Si₂Y₂Zn (No. 127) | r²SCAN (remark: metallic, and in good metals electrons carry most of the heat) | Pugh's ductility index (B/G): 1.56 | longitudinal wave speed cL: 5.71 km/s | shear wave velocity: 3.36 km/s | average sound speed v_avg: 3.72 km/s | Debye characteristic temperature: 406 K | κ_min: 0.93 W/(m·K)
akimotoite (MgO₃Si) (No. 148) | r²SCAN | Pugh's ductility index (B/G): 1.58 | longitudinal wave speed cL: 10.1 km/s | shear wave velocity: 5.94 km/s | average sound speed v_avg: 6.58 km/s | Debye characteristic temperature: 951 K | κ_min: 2.9 W/(m·K) [observed: longitudinal speed of sound 10.1 km/s (akimotoite), transverse speed of sound 5.9 km/s (ilmenite, 298 K, isotropic aggregate (VRH)), Debye temperature 943 K (ilmenite, from elastic constants, from room-temperature mean sound velocity); MgO3Si (Pbca): mean speed of sound 5.376 km/s (measured elastic constants)]
As₂LaNi₄ (No. 166) | r²SCAN (remark: metallic, and in good metals electrons carry most of the heat) | Pugh's ductility index (B/G): 4.23 | longitudinal wave speed cL: 4.76 km/s | shear wave velocity: 2.02 km/s | average sound speed v_avg: 2.28 km/s | Debye characteristic temperature: 274 K | κ_min: 0.80 W/(m·K)
CaSc4Zn5 (P4/mmm) | r²SCAN (remark: metallic, and in good metals electrons carry most of the heat) | Pugh's ductility index (B/G): 1.54 | longitudinal wave speed cL: 5.29 km/s | shear wave velocity: 3.12 km/s | average sound speed v_avg: 3.46 km/s | Debye characteristic temperature: 383 K | κ_min: 0.89 W/(m·K)
HgS (I-43m) | r2SCAN+rVV10 | Pugh's ductility index (B/G): 6.28 | longitudinal wave speed cL: 3.09 km/s | shear wave velocity: 1.12 km/s | average sound speed v_avg: 1.27 km/s | Debye characteristic temperature: 119 K | κ_min: 0.29 W/(m·K) [observed: HgS (cinnabar, P3121): longitudinal speed of sound 2.4 km/s, transverse speed of sound 1.27 km/s; HgS (phase not stated): Debye temperature 152 K (calorimetric, extrapolated to 0 K)]
CaGaZn (No. 62) | r²SCAN (remark: metallic, and in good metals electrons carry most of the heat) | Pugh's ductility index (B/G): 1.38 | longitudinal wave speed cL: 4.82 km/s | shear wave velocity: 2.93 km/s | average sound speed v_avg: 3.23 km/s | Debye characteristic temperature: 351 K | κ_min: 0.79 W/(m·K)
BNiW (No. 62) | r²SCAN (remark: metallic, and in good metals electrons carry most of the heat) | Pugh's ductility index (B/G): 1.89 | longitudinal wave speed cL: 6.46 km/s | shear wave velocity: 3.60 km/s | average sound speed v_avg: 4.01 km/s | Debye characteristic temperature: 550 K | κ_min: 1.6 W/(m·K)
CCoLa (No. 14) | r²SCAN | Pugh's ductility index (B/G): 2.75 | longitudinal wave speed cL: 4.91 km/s | shear wave velocity: 2.43 km/s | average sound speed v_avg: 2.73 km/s | Debye characteristic temperature: 325 K | κ_min: 0.87 W/(m·K)
V4WRh (C2/m) | r²SCAN (remark: metallic, and in good metals electrons carry most of the heat) | Pugh's ductility index (B/G): 2.44 | longitudinal wave speed cL: 6.09 km/s | shear wave velocity: 3.13 km/s | average sound speed v_avg: 3.51 km/s | Debye characteristic temperature: 437 K | κ_min: 1.2 W/(m·K)
As₂HfMg (No. 166) | r²SCAN (remark: metallic, and in good metals electrons carry most of the heat) | Pugh's ductility index (B/G): 1.70 | longitudinal wave speed cL: 4.62 km/s | shear wave velocity: 2.65 km/s | average sound speed v_avg: 2.94 km/s | Debye characteristic temperature: 320 K | κ_min: 0.74 W/(m·K)
K2AgAs (Cmcm) | r2SCAN+rVV10 | Pugh's ductility index (B/G): 1.93 | longitudinal wave speed cL: 3.37 km/s | shear wave velocity: 1.87 km/s | average sound speed v_avg: 2.08 km/s | Debye characteristic temperature: 201 K | κ_min: 0.42 W/(m·K)
AsGa₂Pd₆ (No. 189) | r²SCAN (remark: metallic, and in good metals electrons carry most of the heat) | Pugh's ductility index (B/G): 4.23 | longitudinal wave speed cL: 4.52 km/s | shear wave velocity: 1.92 km/s | average sound speed v_avg: 2.17 km/s | Debye characteristic temperature: 261 K | κ_min: 0.76 W/(m·K)
Al₂FeNb (No. 123) | r²SCAN (remark: metallic, and in good metals electrons carry most of the heat) | Pugh's ductility index (B/G): 1.48 | longitudinal wave speed cL: 6.88 km/s | shear wave velocity: 4.10 km/s | average sound speed v_avg: 4.54 km/s | Debye characteristic temperature: 558 K | κ_min: 1.4 W/(m·K)
HNa₂O₄P (No. 14) | r²SCAN | Pugh's ductility index (B/G): 1.81 | longitudinal wave speed cL: 5.73 km/s | shear wave velocity: 3.24 km/s | average sound speed v_avg: 3.60 km/s | Debye characteristic temperature: 478 K | κ_min: 1.4 W/(m·K)
AgRb₃S₂ (No. 167) | r2SCAN+rVV10 | Pugh's ductility index (B/G): 2.88 | longitudinal wave speed cL: 3.00 km/s | shear wave velocity: 1.46 km/s | average sound speed v_avg: 1.64 km/s | Debye characteristic temperature: 149 K | κ_min: 0.31 W/(m·K)
FeRhSbO6 (P-31c) | r2SCAN+U | Pugh's ductility index (B/G): 2.19 | longitudinal wave speed cL: 6.93 km/s | shear wave velocity: 3.69 km/s | average sound speed v_avg: 4.13 km/s | Debye characteristic temperature: 554 K | κ_min: 1.6 W/(m·K)
BiRh₇ (No. 225) | r²SCAN (remark: metallic, and in good metals electrons carry most of the heat) | Pugh's ductility index (B/G): 2.10 | longitudinal wave speed cL: 5.46 km/s | shear wave velocity: 2.95 km/s | average sound speed v_avg: 3.29 km/s | Debye characteristic temperature: 399 K | κ_min: 1.0 W/(m·K)
Ga₂O₆SnSr (No. 148) | r²SCAN | Pugh's ductility index (B/G): 2.04 | longitudinal wave speed cL: 5.97 km/s | shear wave velocity: 3.25 km/s | average sound speed v_avg: 3.63 km/s | Debye characteristic temperature: 449 K | κ_min: 1.2 W/(m·K)
zinc-blende MnSe | r²SCAN | Pugh's ductility index (B/G): 3.49 | longitudinal wave speed cL: 4.01 km/s | shear wave velocity: 1.83 km/s | average sound speed v_avg: 2.06 km/s | Debye characteristic temperature: 210 K | κ_min: 0.50 W/(m·K) [observed: MnSe (cubic, Fm-3m): Debye temperature 360 K]
NaPr2IrO6 (P21/c) | r²SCAN | Pugh's ductility index (B/G): 2.24 | longitudinal wave speed cL: 5.11 km/s | shear wave velocity: 2.71 km/s | average sound speed v_avg: 3.02 km/s | Debye characteristic temperature: 382 K | κ_min: 1.1 W/(m·K)
Ni₃Sc₄Si (No. 25) | r²SCAN (remark: metallic, and in good metals electrons carry most of the heat) | Pugh's ductility index (B/G): 3.47 | longitudinal wave speed cL: 5.41 km/s | shear wave velocity: 2.47 km/s | average sound speed v_avg: 2.78 km/s | Debye characteristic temperature: 323 K | κ_min: 0.87 W/(m·K)
As₄Co₃La₂Mn (No. 115) | r²SCAN (remark: metallic, and in good metals electrons carry most of the heat) | Pugh's ductility index (B/G): 1.63 | longitudinal wave speed cL: 4.87 km/s | shear wave velocity: 2.83 km/s | average sound speed v_avg: 3.14 km/s | Debye characteristic temperature: 360 K | κ_min: 0.87 W/(m·K)
In₂MnRh₃ (No. 164) | r²SCAN (remark: metallic, and in good metals electrons carry most of the heat) | Pugh's ductility index (B/G): 2.19 | longitudinal wave speed cL: 5.16 km/s | shear wave velocity: 2.75 km/s | average sound speed v_avg: 3.07 km/s | Debye characteristic temperature: 365 K | κ_min: 0.95 W/(m·K)
C₁₄H₁₄CoN₈O₂ (No. 14) | r2SCAN+rVV10 | Pugh's ductility index (B/G): 1.98 | longitudinal wave speed cL: 3.97 km/s | shear wave velocity: 2.18 km/s | average sound speed v_avg: 2.43 km/s | Debye characteristic temperature: 341 K | κ_min: 1.0 W/(m·K)